Simulation summary

Formula	Space group	Case	Method	Volume [Å³ per atom]	observed
C6F15P	R-3	at 1.5 GPa	HSE06+D3	11.6	C6F15P (R-3) at ambient pressure: volume = 12.85 Å³/atom (100 K, diffraction)
Y₄Sb₃Bi	Cmmm	-	GGA-PBEsol	28.9	-
Al₆Se₅S	P3m1	at 1 GPa	HSE06+D3	23.7	-
Hf₂MnIn	P4/mmm	-	GGA-PBEsol	18.2	-
SrCaSCl₂	P2/m	-	rVV10	27.6	-
ZnGaAlS₄	I4̄	at 1 GPa	CHGNet 0.3.0 (machine-learned potential)	21.2	-
CuAlSiTe4	I-4	-1% biaxial strain in the (001) plane	GGA-PBEsol	28.4	-
Sc3Pd2Cu	P-3m1	-	HSE	17.8	-
Hg₂CdSeTe₂	P3m1	-	WC	32.8	-
γ-MoC	P6̄m2	-	GGA-PBEsol	10.2	-
Cd₆SeTe₅	P3m1	-	HSE	34.3	-
LaYO₃	Pm3̄m	-	GGA-PBEsol	15.5	-